Crystal, Space group, System, Functional, Volume [Å³/atom], expt.
YHF, #216, under 12 GPa, PBE, 11.9, -
NbAs2, C2/m, -, r2SCAN, 18.2, "volume 18.01 Å³/atom (295 K, diffraction)"
Sr2HfTiO6, #38, -3% equibiaxial strain in (001), PBE, 12.9, -
CaMgNH, I-4m2, -, r2SCAN, 13.3, -
Na4RuPtSb4, #12, +1.5% [010] uniaxial strain, BLYP, 27.9, -
TaVS5, #107, under 6 GPa, PBEsol, 26.6, -
cubic perovskite CaVO3, -, under 12 GPa, CHGNet 0.3.0 (machine-learned potential), 10.8, -
BaSc2HfO6, #123, -, PBE, 13.1, -
simple cubic Bi, Pm-3m, -, PW91, 35.5, "Bi (R-3m): volume 34.99 Å³/atom (4 K, diffraction)"
YGa2, #191, -, r2SCAN, 20.8, volume 21.05 Å³/atom (diffraction)
cubic BN, -, under 4.5 GPa, PET-OMAD-S (machine-learned potential), 5.8, BN (F-43m) at ambient pressure: volume 5.91 Å³/atom (diffraction)
CdHgSe2, #5, -, PET-MAD-S 1.6 (machine-learned potential), 26.0, -
SnGeSi14, #111, +3% [001] uniaxial strain, PET-OMAD-S (machine-learned potential), 21.2, -
cubic SrTiO3, Pm-3m, +2% biaxial strain in the (001) plane, PET-MAD-S 1.6 (machine-learned potential), 12.3, unstrained SrTiO3 (Pm-3m): volume 11.91 Å³/atom (diffraction)
LiAlI4, P-4m2, -, PET-OMat-S+D3(BJ) (machine-learned potential), 33.1, -
Hg2PF, R3m, at 3 GPa, PBE, 19.7, -
PbSi3C2Ge2, #35, -, PET-OMAD-S (machine-learned potential), 16.9, -
SnGe, #166, -1.5% equibiaxial strain in (0001), MACE-MPA-0 (machine-learned potential), 28.4, -
TaSnW2S8, Pmm2, -, PBE+D3(BJ), 19.0, -
NiCo2B, #62, +0.75% equibiaxial strain in (001), PBEsol, 9.1, -
Sr3HfTi2O9, #123, -, PBE, 13.0, -
Ag2Te, #216, under 1 GPa, PET-MAD-S 1.6 (machine-learned potential), 23.7, "Ag2Te (P21/c) at ambient pressure: volume 22.58 Å³/atom (295 K, diffraction)"
Pb2InN, Cmcm, -, PBE, 24.2, -
PdCrO2, C2/m, -, PBEsol, 10.8, -